Calculated properties

Calculations on orthorhombic Co5 V1 (space group Cmmm, orthorhombic) with r2SCAN+rVV10 (remark: doubtful) yield a mean density of states in a window of roughly ±0.4 eV centred on E_F of 0.863 states/eV per atom, a DOS spin polarization near E_F of -57.52 % and a highest spin moment of any atom of 1.796 μB.

Calculations on orthorhombic Mo1 S3 (space group Imma, orthorhombic) with DFT (r2SCAN) yield a mean density of states in a window of roughly ±0.4 eV centred on E_F of 0.617 states/eV per atom.

Calculations on monoclinic Al6 Hf2 Ti3 Zr1 (space group C2/m, monoclinic) with DFT (LDA) yield a mean density of states in a window of roughly ±0.4 eV centred on E_F of 0.831 states/eV per atom.

Calculations on La3Y3InGa2Ge3 (space group C2) (+3% biaxial strain in the (001) plane) with hybrid DFT (HSE06) yield a mean density of states in a window of roughly ±0.4 eV centred on E_F of 0.589 states/eV per atom, a strain energy of 20.13 meV atom⁻¹ and a mean in-plane stress (negative in compression) of 3.829 GPa.

Calculations on monoclinic B4 Lu1 Y3 (space group Cm, monoclinic) with LAK yield a mean density of states in a window of roughly ±0.4 eV centred on E_F of 0.577 states/eV per atom.

Calculations on monoclinic Co1 Ni3 Sn1 Y1 (space group P2/m, monoclinic) with hybrid DFT (HSE06) (remark: doubtful: a missing or small moment may come from starting with too little spin, or none) yield a mean density of states in a window of roughly ±0.4 eV centred on E_F of 0.466 states/eV per atom, a highest Γ-point phonon frequency of the simulation cell of 320.5 cm^-1 and a ΔH_mix relative to YNi4Sn (Cmmm) and YCo4Sn (Cmmm) of 185.2 meV atom⁻¹.

Calculations on tetragonal Nb1 Ni1 (space group P4/nmm, tetragonal) with HSE03 yield a mean density of states in a window of roughly ±0.4 eV centred on E_F of 0.561 states/eV per atom.

Calculations on tetragonal Ir1 Pt10 Rh1 (space group I4/mmm, tetragonal) (pressure: 1.5 GPa) with hybrid DFT (HSE06) yield a mean density of states in a window of roughly ±0.4 eV centred on E_F of 1.103 states/eV per atom.

With HSE12, we obtain for orthorhombic B1 Ga1 Ti3 (space group Cmcm, orthorhombic) a mean density of states in a window of roughly ±0.4 eV centred on E_F of 0.413 states/eV per atom.

Calculations on tetragonal Mn1 Nb2 (space group I4/mcm, tetragonal) with HISS yield a mean density of states in a window of roughly ±0.4 eV centred on E_F of 0.652 states/eV per atom, a DOS spin polarization near E_F of 18.40 % and a highest spin moment of any atom of 3.690 μB.

With DFT (r2SCAN), we obtain for trigonal C6 Si4 Ta1 Ti1 (space group P3m1, trigonal) (remark: doubtful: the average over energy may be far from the value at the Fermi level itself, and can even change the other way) a mean density of states in a window of roughly ±0.4 eV centred on E_F of 0.165 states/eV per atom.

In the lab, Mg3Nd (Fm-3m) shows an ordered moment of 1.3 μB (for Nd, at 2 K, by neutron diffraction). With DFT (r2SCAN), we obtain for Mg3Nd (space group Fm-3m) a mean density of states in a window of roughly ±0.4 eV centred on E_F of 1.478 states/eV per atom, a DOS spin polarization near E_F of 64.31 % and a highest spin moment of any atom of 3.522 μB.

With DFT (PBEsol), we obtain for Zr4Ta4Ag3Au (space group I4mm) a mean density of states in a window of roughly ±0.4 eV centred on E_F of 0.828 states/eV per atom, a modulus of rigidity (Hill average) of 55.76 GPa, a Young's modulus E in the Hill approximation of 148.8 GPa, a highest Γ-point phonon frequency of the simulation cell of 198.4 cm^-1, a ΔH_mix relative to ZrTaAg (P4/nmm) and ZrTaAu (P4/nmm) of -3.689 meV atom⁻¹ and a Poisson's ratio ν_H in the Hill approximation of 0.335.

With DFT (r2SCAN), we obtain for monoclinic As1 Hf2 Te2 (space group C2/m, monoclinic) a mean density of states in a window of roughly ±0.4 eV centred on E_F of 0.303 states/eV per atom.

Calculations on Fe3N2 (space group I4/mmm) with rev-vdW-DF2 (remark: not the ground state) yield a mean density of states in a window of roughly ±0.4 eV centred on E_F of 1.192 states/eV per atom and a highest spin moment of any atom of 2.425 μB.

Calculations on CrFePt2Pd2Cu2 (space group C222) with DFT (r2SCAN) (remark: not the ground state) yield a mean density of states in a window of roughly ±0.4 eV centred on E_F of 0.588 states/eV per atom, a DOS spin polarization near E_F of 18.52 %, a highest Γ-point phonon frequency of the simulation cell of 254.9 cm^-1, a highest spin moment of any atom of 3.500 μB and a ΔH_mix relative to FePtPdCu (I-4m2) and CrPtPdCu (I-4m2) of 10.11 meV atom⁻¹.